Crystal & Symmetry & System & Functional & Remark & Result & experiment \\
\hline
Al3P2As & P-3m1 & +3% biaxial strain in the (0001) plane, other dimensions held & GFN1-xTB (tight binding) & - & energy difference ΔE with respect to the unstrained lattice 17.79 meV/atom; mean in-plane normal stress in the tension-positive convention 5.086 GPa & - \\
Fe9CoPd2 & P4/mmm & - & PBEsol & - & calculated density 8.888 g/cc; mean nearest-neighbour distance 2.483 Å; a-axis lattice constant 4.019 Å; c-axis length 8.956 Å; Co-site bond length averaged over the 12 nearest neighbours 2.573 Å & - \\
In3Ga2P3As2 & Imm2 & -0.75% biaxial strain in the (010) plane & LDA & - & average volume per atom 23 Å³/atom & - \\
PdTaNbS6 & - & nanosheet & PBEsol & - & electronic density of states near the Fermi level (within about 0.2 eV) 0.160 states/eV per atom & - \\
Mn2AsCl & P4mm & +3% shear strain between [110] and [001] & rev-vdW-DF2 & - & electronic density of states near the Fermi level (within about 0.4 eV) 0.371 states/eV per atom; maximum atom-resolved spin moment 3.452 μB; energy difference ΔE with respect to the unstrained lattice 0.804 meV/atom; shear stress σs 0.422 GPa & - \\
Zr5CuPb3 & P63/mcm & at 2 GPa & MACE-MPA-0 (machine-learned potential) & - & lowest optical-branch frequency at the BZ center (negative for an imaginary mode) 28.22 cm-1 & - \\
HfPdS4 & P2/m & - & r²SCAN+rVV10 & - & direction-averaged hole mass mh (harmonic mean) 0.584 mₑ & - \\
CrTi2HfN4 & P2/m & - & PBEsol & - & net spin moment 0.2 μ_B/atom & - \\
Ti2Te2P & - & sheet & WC & - & work function 5.0 eV & - \\
AlB3N4 & Imm2 & at 1.5 GPa & r²SCAN+D3(BJ) & doubtful & direction-averaged hole mass mh (harmonic mean) 1.077 mₑ & - \\
Ti2PtNiSi2 & P21/m & - & AM05 & doubtful: the average over energy may be far from the value at the Fermi level itself, and can even change the other way & electronic density of states near the Fermi level (within about 0.4 eV) 0.508 states/eV per atom & - \\
InAl2PAs2 & Imm2 & - & LDA & - & direction-averaged hole mass mh (harmonic mean) 0.217 mₑ & - \\
m-zirconium(IV) oxide & - & - & PBE0@PBE & - & calculated band gap 6.3 eV & band gap = 5.5 eV \\
Na2HCl & R-3m & -2.4% biaxial strain in the (0001) plane & PBEsol & - & lowest optical-branch frequency at the BZ center (negative for an imaginary mode) 137.0 cm-1; average ε∞ 2.881 & - \\
MgHg2N2 & P-3m1 & - & PW91 & - & calculated band gap 0.0 eV & - \\
sodium metaniobate & Pm & - & GW (G0W0@PBE) & - & calculated minimum direct band gap 4.312 eV & NaNbO3 (Pbcm): smallest direct gap = 4.45 eV (295 K, spectroscopic ellipsometry) \\